Calculated properties

1. cubic Li2CuBi [Fm-3m]: PET-MAD-S 1.6 (machine-learned potential) average volume per atom 16.8 A^3/atom
2. tetragonal ordered Si0.5Ge0.5 [I-4m2], -2.4% biaxial strain in the (001) plane, other dimensions held: Tersoff (force field) lowest zone-center optical phonon frequency (negative if imaginary) 147.1 1/cm
3. monoclinic ordered In0.25Ga0.25Al0.5P [Pm], -1.5% uniaxial strain along [010]: DFT-r2SCAN longest P bond length in the first coordination shell 2.550 Å, average strain perpendicular to the loading direction 0.352 %
4. cubic InI [F-43m]: DFT-PBEsol energy difference ΔE with respect to the Cmcm phase 207.8 meV atom⁻¹
5. hexagonal MnTe [P63/mmc], +1% biaxial strain in the (0001) plane: DFT-PBEsol calculated Eg 0.00 eV; vs experiment: MnTe (P63/mmc): band gap = 1.3 eV (roughly, an indirect gap, at liquid-helium temperature, on a bulk sample)
6. monoclinic ordered Ge0.5Si0.5O2 [C2], at 4 GPa: r2SCAN+rVV10 CBM effective mass 0.52 m_e
7. L12 ScGa3 [Pm-3m], on the lattice of ScAl3: DFT-PBE mean nearest-neighbour (NN) spacing 2.904 Å, avg. NN distance at the Ga site (12 neighbors) 2.904 Å
8. α-Li3N, -1% uniaxial strain along [0001]: GW (G₀W₀@PBEsol) calculated lowest direct band-gap energy E_dir 2.147 eV